Compound; Symmetry; Case; Functional; Remark; Result; experiment
Ca7Ti8SnO24; I-4m2; -; hybrid DFT (HSE06); -; "calculated band gap with spin-orbit coupling 2.71 eV; density 4.32 g/cm³; energy above competing phases 48 meV/atom"; -
La3Ni4Si4(114) surface; Immm, No. 71; -; PET-MAD; -; adsorption energy of whole H2 by a learned potential, which relaxed the structures -0.39 eV; -
Ca5Al9; R-3m, No. 166; -; DFT (r2SCAN); -; formation energy -0.3 eV per atom; -
KBa2As5; Cmc2_1, No. 36; -; r²SCAN+rVV10; -; "density 4.78 g/cm³; energy above competing phases -9 meV/atom; cohesive energy 3.49 eV/atom"; -
CuNbO3; C2/m, No. 12; -; DFT (r2SCAN); -; "shear modulus 25 GPa; Young's modulus 65 GPa"; -
HfTiPd6; P6_3/mmc, No. 194; He interstitial defect (He(i)); DFT (r2SCAN); -; "binding energy of one added He atom -3.29 eV; volume that one added He atom takes up 9.6 Å³; change of the cell's net moment with one He atom added 0.00 μB"; -
TlSc3N2; P6_3/mmc, No. 194; -; DFT (r2SCAN); -; magnetic moment 0.0 μB per atom; -
Cu3AsS4; I-42m, No. 121; -; hybrid DFT (HSE06); -; "calculated least direct gap 1.25 eV; calculated band gap with spin-orbit coupling 1.17 eV; density 4.43 g/cm³; energy above competing phases -31 meV/atom"; band gap 1.2 eV, density 4.478 g/cm³ (luzonite, X-ray density)
CaCoTi(PO4)3; R3c, No. 161; -; r²SCAN+U; -; magnetic moment 0.0 μB per atom; -
rutile stannic oxide; P4_2/mnm, No. 136; -; r²SCANh; -; volume 12 Å³ per atom; volume 11.92 Å³/atom (diffraction)
Hg4ZnSe5; R3m, No. 160; -; r²SCAN+rVV10; -; volume 28 Å³ per atom; -
NbMn2P12; C2/c, No. 15; -; r²SCAN+rVV10; -; "density 4.28 g/cm³; energy above competing phases -12 meV/atom; cohesive energy 4.18 eV/atom"; -
SrGaAlS4; P4/nbm, No. 125; -; an estimate of Ce³⁺'s light (r²SCAN+U ΔSCF and a learned potential's force constants); -; "estimated Stokes shift of Ce³⁺ 0.09 eV; estimated width of each of Ce³⁺'s two emission bands at 300 K 118 meV"; -
MoRu3(10-10) surface; P6_3/mmc, No. 194; -; DFT (r2SCAN); -; surface energy 2.7 J/m²; -
D03 Ta3W(331) surface; -; -; r²SCAN+rVV10; -; surface energy 3.4 J/m²; -
ZrMo2Al4(110) surface; I4/mmm, No. 139; -; the study of adsorption in HSE06 (starting from r²SCAN's structures); -; adsorption energy of Cl by HSE06 -1.899 eV; -
TaFeAs; Pnma; double counting: fixed, kelvin: 600; r²SCAN+DMFT at 600 K with a fixed double counting; -; magnetic ions' share of the states at the poorer edge of the gap by DMFT, taken as 0 if there is no gap or a wide band sets it 0.00 %; -
LiErTe2(001) surface; P-42_1m, No. 113; -; DFT (r2SCAN); -; adsorption energy of whole CH4 in r2SCAN -0.27 eV; -
Cd2V2O7 (cadmium pyrovanadate); P-1, No. 2; -; DFT (r2SCAN); -; calculated band gap 3.0 eV; -
Cu9Al27As17PSe18; Pmm2; -; r²SCANh; -; "calculated band gap with spin-orbit coupling 1.95 eV; density 4.20 g/cm³; energy above competing phases 11 meV/atom"; -
Cu2ZnSnTe2Se2(100) surface; C2, No. 5; -; r²SCAN+rVV10; -; ionization energy 4.8 eV; -
InAsTe; Pnma, No. 62; -; r²SCAN+rVV10; -; volume 30 Å³ per atom; -
PtCuSn2; P-3m1; -; DFT (r2SCAN); -; formation energy -0.3 eV per atom; -
MnSc2O4; Fd-3m, No. 227; -; r²SCAN+U; without LO-TO splitting; highest zone-center phonon 629 cm⁻¹; -
SmBi3O6; Pa-3, No. 205; -; DFT (r2SCAN); -; volume 18 Å³ per atom; -
ThTl3; Pm-3m; -; DFT (r2SCAN); -; volume 28 Å³ per atom; -
chalcopyrite copper gallium selenide; -; -; DFT (r2SCAN); -; electronic permittivity by r2SCAN 9.60; electronic permittivity 7.3 (chalcopyrite, from refractive index squared)
Ge3SiTe4; Pmn2_1, No. 31; -; r²SCAN+rVV10; -; magnetic moment 0.0 μB per atom; -
ilmenite LN; -; gap: HSE06, wavelength: 589, thickness: 500; r²SCAN with independent particles and HSE06's gap; -; "spread of the onset of absorption between polarisations 0.12 eV; absorption coefficient at 589 nm 0.00 per μm; limiting solar efficiency of a film 500 nm thick 0.0 %; electronic permittivity by independent particles 4.24; Abbe number 31.9"; LiNbO3 (R3c): electronic permittivity 4.5 (single crystal, at 1060 nm, square of refractive index at 1.06 um)
Cu2BeSnTe4(010) surface; Pc, No. 7; -; HSE06, as a correction to r²SCAN+rVV10; -; "ionisation energy by HSE06 5.07 eV; electron affinity by HSE06 at the most stable face 4.35 eV"; -
MgCdBr4; R-3m; -; HSEsol; -; volume 29 Å³ per atom; -
MgHgTe2; R3m, No. 160; substitutional Na on the Mg site (NaMg); r²SCAN+rVV10, against HSE06's band edges; -; "defect's donor level, below the conduction-band bottom 0.81 eV; defect's acceptor level, above the valence-band top 0.22 eV; defect's deepest level, from the nearer band edge 0.22 eV"; -